DFT results

monoclinic Sc<sub>6</sub>AsS<sub>5</sub> [C2/m, #12] / r2SCAN / density 3.85 g/cm³ / energy above competing phases 12 meV/atom / cohesive energy 5.51 eV/atom / states at Fermi level 0.50 per eV per atom
Ba(SCN)2 [C2/c] / HSE06 / theoretical band gap 5.10 eV
Ba24Sc23InO60 [Pm] / r2SCAN / net magnetic moment 0.00 μB per atom
pyrochlore Nb<sub>2</sub>Ca<sub>2</sub>O<sub>7</sub> / HSE06 / theoretical least direct gap 2.92 eV
monoclinic ordered Ba<sub>1.5</sub>Sr<sub>0.5</sub>MgSi<sub>2</sub>O<sub>7</sub> [Cm, #8] / HSE06 / theoretical band gap 6.29 eV
orthorhombic Y<sub>4</sub>AsTe<sub>3</sub> [Cmmm, #65], (010) slab / r2SCAN / surface energy 0.51 J/m²
orthorhombic-I ZrO<sub>2</sub> [Pbca, #61] / HSE06 / theoretical least direct gap 5.52 eV [observed: ZrO2 (monoclinic, P21/c): smallest direct gap = 5.3 eV (electron energy loss spectroscopy)]
CoIr8 [I4/mmm], (100) surface / r2SCAN / work function 4.97 eV